Calculated properties

Fe3CoPt2 (P3m1)
functional: EAM (force field)
lowest optical-branch frequency at the BZ center (negative for an imaginary mode): 48.13 1/cm

yttrium orthochromite (#62), +2.4% shear, axes [100] and [001]
functional: PBE+U
remark: not the ground state
largest atomic spin magnetic moment: 2.914 Bohr magnetons
expt.: unstrained YCrO3 (orthorhombic perovskite, Pnma): ordered moment 2.45 μB (for Cr, 12 K, neutron powder diffraction)

CuGaSSe (P3m1), -0.5% biaxial strain in the (11-20) plane
functional: PET-OMat-S (machine-learned potential)
V/N: 21.2 Å³ per atom

Ag2Mg3S4 (#215)
functional: PBEsol
lowest optical-branch frequency at the BZ center (negative for an imaginary mode): 65.71 1/cm
linear birefringence (e-ray index minus o-ray index): 0.000

TaLiS3 (#38)
functional: PW91
calculated band gap E_g: 0.32 eV

AlGa3O6 (#146), (0001) in-plane biaxial strain of -1%
functional: PBE
calculated band gap E_g: 3.19 eV
expt.: Al0.5Ga1.5O3 (alloy, monoclinic beta, C2/m): band gap 5.15 eV (film, XPS energy loss onset)

Lu2RhCoC2 (Pmmm), -1.5% biaxial strain in the (100) plane
functional: PBEsol
density of electronic states g(E) within roughly 0.2 eV on either side of the Fermi level: 0.502 states/eV per atom
ΔE vs. the undeformed cell: 8.437 meV atom⁻¹
mean in-plane stress σ_∥ (positive = tensile): -6.442 GPa

AlTa (#65)
functional: PBEsol
bulk modulus K: 161 GPa

aluminium nitride (#194), -0.75% [11-20] uniaxial strain
functional: PBEsol+D3
hole effective mass (harmonic mean over directions): 0.679 mₑ
ΔE vs. the undeformed cell: 0.837 meV atom⁻¹
uniaxial normal stress (compression negative): -4.332 GPa

RuNb (#123)
functional: PET-MAD-S 1.6 (machine-learned potential)
remark: doubtful: it relaxed to a cell whose proportions differ from the given one's by over 8%
V/N: 15.9 Å³ per atom
expt.: volume 15.21 Å³/atom (diffraction)

wurtzite cadmium(II) telluride
functional: PET-OMAD-S+D3(BJ) (machine-learned potential)
bulk modulus K: 45 GPa
expt.: CdTe (cubic, F-43m): bulk modulus 42.4 GPa (298 K)

trirutile nickel tantalate, antiferromagnetic order between adjacent (001) planes
functional: PBEsol+U
largest atomic spin magnetic moment: 1.714 Bohr magnetons
ΔE relative to the ferromagnetic (FM) start: -0.19 meV per Ni atom
expt.: NiTa2O6 (tri-rutile, P42/mnm): ordered moment 1.93 μB (for Ni, 2 K, neutron powder diffraction)

bismuth triselenide (#62), (010) in-plane biaxial strain of -1.5%
functional: HSEsol
calculated band gap E_g: 1.25 eV
expt.: unstrained Bi2Se3 (trigonal layered, R-3m): band gap 0.2 eV (optical measurement)

NbTa2RuO8 (#65)
functional: LDA
V/N: 11.3 Å³ per atom

Zn3CdTe4 (#8), at 12 gigapascals
functional: PBE
lattice constant a: 14.72 angstrom
b: 4.216 angstrom
c lattice constant: 6.794 angstrom
density: 6.928 g/cc
average distance from each atom to its closest neighbor: 2.539 angstrom
⟨d⟩ from the Te site to its 4 NNs: 2.606 angstrom

AlGa3P4 (P-43m), -3% biaxial strain in the (001) plane
functional: PBEsol
remark: without LO-TO splitting
maximum zone-center phonon frequency (no LO-TO splitting): 455 1/cm